First-principles data

Formula & Space group & Case & Theory & Result & measured \\
\hline
Ca₅Au₂Cd intermetallic & I4/mcm & - & r2SCAN+rVV10 & formation energy -0.6 eV per atom & - \\
PbGeSe₂ & R3m & - & HSE06 & theoretical bandgap energy 0.7 eV & - \\
D022 hafnium trialuminide & - & - & PBEsol & minimum eigenvalue of the electron-phonon resistivity tensor ρ_e-ph at 300 K 9.63 μΩ-cm; electrical resistivity anisotropy ratio (max/min) 1.08; phonon-limited electrical resistivity at 77 K from the Ziman formula 1.13 μΩ-cm; phonon-limited TCR at 300 K 0.39 % per K; Drude transport lifetime τ_tr at T = 300 K 21.2 fs; ħω_p (PBEsol) 4.83 eV & - \\
lutetium oxide bromide & P4/nmm & - & r2SCAN & m_e* 0.54 m_0 & - \\
NdRe5Si3 & P4/mmm & - & the learned potential PET-OMat, at its own relaxed structure and not DFT's & MLIP-relaxed volume 16.51 A^3/atom; E_f (MLIP energies, MLIP-relaxed geometries) -0.120 eV per atom; ML-potential decomposition energy (negative if stable, all structures relaxed with the same potential) 295 meV/atom & - \\
potassium platinum phosphide K₂PtP₂ & Cmcm & gap: HSE06, wavelength: 589, thickness: 500 & an independent-particle absorption spectrum (r2SCAN+rVV10, shifted to HSE06's gap) & theoretical absorption onset offset E_onset − E_g 0.19 eV; spread of the absorption onset energy E_onset between polarisations 0.67 eV; α at λ = 589 nm 24.98 per μm; maximum theoretical power conversion efficiency (PCE) of a solar absorber layer 500 nm thick 27.8 %; refractive index at 589 nm 3.21; birefringence at a wavelength of 589 nm 0.818 & - \\
ThIrGa intermetallic & P6̄2m & - & r2SCAN & mass density 13.31 g/cm3; formation energy with respect to competing phases -56 meV/atom; cohesive energy per atom 6.29 eV per atom; N(E_F) 0.57 per eV per atom & - \\
lanthanum scandium lead carbide La₂Sc₂Pb₂C & I4/mmm & - & LDA & net magnetic moment μ 0.0 Bohr magnetons per atom & - \\
sodium metatantalate & R3m & - & r2SCAN & volume 12 A^3/atom & NaTaO3 (Pnma): volume = 12.54 Å³/atom (diffraction) \\
sodium lithium mercury arsenide NaLiHg₂As₂ & P3̄m1 & - & r2SCAN & volume 23 A^3/atom & - \\
Hg₃SiF₆ & R3̄ & - & optB86b-vdW & mass density 7.48 g/cm3; formation energy with respect to competing phases -27 meV/atom & - \\
YCd2 & P6/mmm & - & r2SCAN & volume 24 A^3/atom & YCd2 (P-3m1): volume = 24.09 Å³/atom (diffraction) \\
sodium barium antimonide Na₄BaSb₂ & R3̄m & - & r2SCAN+rVV10 with independent particles and r2SCAN+rVV10's gap & ion-clamped dielectric constant within the independent-particle approximation (IPA) 8.38; spread of the absorption onset energy E_onset between polarisations 0.09 eV & - \\
chromic anhydride & Ama2 & - & r2SCAN & electronic part of the relative permittivity (ε_el) 3.74; frequency of the lowest-lying optic mode at the zone centre 64 cm^-1; highest Γ-point phonon frequency including LO–TO splitting 1105 cm^-1; average frequency ω_avg of the polar lattice vibrations 273 cm^-1 & - \\
RhSn₂ intermetallic & Cmce & - & r2SCAN & current spin polarization P (majority minus minority) 0.0 %; minimum directional plasma frequency 1.86 eV; largest principal value of the plasma frequency tensor 4.46 eV; resistivity–mean free path product 22.7 10⁻¹⁶ Ω m²; (ρλ)_min (best transport axis) 16.8 10⁻¹⁶ Ω m²; ρλ figure of merit along the least favorable axis 72.2 10⁻¹⁶ Ω m² & - \\
double perovskite La₂MgHfO₆ & - & - & PBE0 & E_g (PBE0) 6.94 eV & - \\
tI-Na₂ZnSn₅ & - & - & r2SCAN & net magnetic moment μ 0.0 Bohr magnetons per atom & - \\
Ca3La2Zn5Se4 & R-3m & - & r2SCAN & current spin polarization P (majority minus minority) 0.0 %; minimum directional plasma frequency 0.34 eV; largest principal value of the plasma frequency tensor 2.29 eV; resistivity–mean free path product 43.8 10⁻¹⁶ Ω m²; (ρλ)_min (best transport axis) 29.8 10⁻¹⁶ Ω m²; ρλ figure of merit along the least favorable axis 796.7 10⁻¹⁶ Ω m² & - \\
LuBi(BO₃)₂ & R3̄ & - & r2SCAN & formation energy -2.6 eV per atom & - \\
CuC₄N₃ & Cc & - & r2SCAN & volume 21 A^3/atom & - \\
Cs₂GeV₂O₈ & P3̄ & - & r2SCAN+rVV10 & mass density 4.06 g/cm3; formation energy with respect to competing phases 64 meV/atom; cohesive energy per atom 5.31 eV per atom & - \\
MoSi2-type Zr2Pd & I4/mmm & - & r2SCAN with the coupling to phonons & linear specific heat coefficient at the r2SCAN level 5.98 mJ/(mol K²) & - \\
ThZrN₂I₂ & Pmmn & - & r2SCAN+rVV10, averaged at 300 K & average hole effective mass 1.29 m_0 & - \\
rubidium lithium iridium hydride Rb₂LiIrH₆ & Fm3̄m & - & r2SCAN+rVV10 & volume 13 A^3/atom & - \\
magnesium scandium niobium oxide Mg₂ScNbO₆ & R3 & - & r2SCAN+rVV10 & formation energy -3.2 eV per atom & - \\
Co₃Cu₂Be₂Al₂ intermetallic & I4mm & - & PBEsol & ρ(300 K) for 8 nm × 8 nm wire 16.8 μΩ-cm; phonon-limited resistivity–density product at 300 K 45.4 μΩ cm g/cm³ & - \\
lead indium iodide PbInI₃ & R3̄ & - & BEEF-vdW & net magnetic moment μ 0.0 Bohr magnetons per atom & - \\
LaCuP2 & I4/mmm & - & r2SCAN+rVV10 & theoretical bandgap energy 0.0 eV & - \\
Ti₆AuIn intermetallic & Pm3̄ & - & PBEsol & logarithmically averaged phonon energy ħω_log 21.7 meV; defect-free London length λ_L 80 nm; clean-limit coherence length 112 nm; Fermi-surface variation of the superconducting energy gap Δ 49 %; λ_ep⟨(ħω)²⟩ 285 meV² & - \\
Na₂PbSCl₂ & I4/mmm & - & r2SCAN & net magnetic moment μ 0.0 Bohr magnetons per atom & - \\
NaHfS2 & R-3m & - & r2SCAN+rVV10 & net magnetic moment μ 0.0 Bohr magnetons per atom & - \\
NdTbO3 & P3m1 & - & r2SCAN, Reuss's bound at 300 K & bulk modulus in the Reuss approximation at T = 300 K from the r2SCAN meta-GGA 131.7 GPa & - \\